According to r²SCAN+U, BaCoTeO₆ (#149) has a theoretical min. direct gap of 1.91 eV and a theoretical band gap with SOC of 1.90 eV.

At the G₀W₀@r²SCAN, with spin-orbit coupling where it matters, averaged at 300 K, over all directions level, RaZrO₃ (#221) shows an avg. m_h* at the G0W0 level of 2.22 m_e.

According to HSE06+D3, SiSeS (Pna21) has a magnetic moment per atom of 0.0 Bohr magnetons per atom.

According to r2SCAN, SrNiAl4Si2 (R-3m) has an elastic shear modulus of 41 GPa and a modulus of elasticity of 105 GPa.

According to r2SCAN, MgInAlS4 (R3m) has a formation enthalpy of -1.2 eV per atom.

According to Boltzmann equation in PET-MAD, on a structure that the potential relaxed and DFT didn't, B4AsP3 (I-42m) (temperature: 300) has a mean phonon thermal conductivity κ_ph at 300 K from the Peierls-Boltzmann equation with a learned interatomic potential of 276.99 W/m·K, a lattice thermal conductivity along the most conductive direction at 300 K from the Boltzmann transport equation with a machine-learned potential of 283.09 W/m·K, a lowest directional lattice thermal conductivity at 300 K from the Boltzmann transport equation with a machine-learning interatomic potential of 264.78 W/m·K, an anisotropy factor κ_lat(max)/κ_lat(min) at T = 300 K from the BTE with MLIP force constants of 1.07, a κ_L,avg (300 K, isotopically pure, BTE, MLIP) of 290.12 W/m·K and an average phonon broadening relative to mode frequency at 300 K from the BTE with a machine-learning force field of 0.15 %.

At the PBEsol level, LaCuSnTe (#129) shows a theoretical density of 7.71 g cm⁻³, a decomposition energy (negative if stable) of 210 meV/atom and a DOS at E_F of 0.20 per eV per atom.

According to a thermal average over PBEsol's bands (fitted to HSE06's, with spin-orbit coupling), half-Heusler TiCoSb (carriers: holes) has a conductivity effective mass of holes from the HSE06 band structure of 1.139 m_e.

In experiments on Fe3Ge2O8 (P21/c), the volume is 11.06 Å³/atom (diffraction). According to r²SCAN+U, Fe3Ge2O8 (Pnnm) has an atomic volume of 12 Å^3/atom.

At the r2SCAN level, the (131) facet of YGaAlSi (#63) shows an E_vac − E_F of 4.0 eV.

According to r2SCAN, LiNi₄O₅ (#12) has a theoretical density of 6.09 g cm⁻³ and a decomposition energy (negative if stable) of 6 meV/atom.

According to r2SCAN, KLaNi₄P₄ (#129) has an elastic shear modulus of 36 GPa and a modulus of elasticity of 92 GPa.

According to r²SCAN+rVV10, WSeS (R3m) has a theoretical density of 8.46 g cm⁻³, a decomposition energy (negative if stable) of 8 meV/atom and a crystal binding energy relative to isolated atoms of 5.48 eV per atom.

At the r2SCAN level, Ge₂SiAs₃ (#12) (ISPIN = 1) shows a theoretical density of 3.99 g cm⁻³ and a crystal binding energy relative to isolated atoms of 3.53 eV per atom.

According to r2SCAN, Ti₄GeN₃ (#194) has a magnetic moment per atom of 0.0 Bohr magnetons per atom.

At the r²SCAN+U level, Nb₃V₃O₈ (#2) shows a bulk elastic modulus of 167 GPa.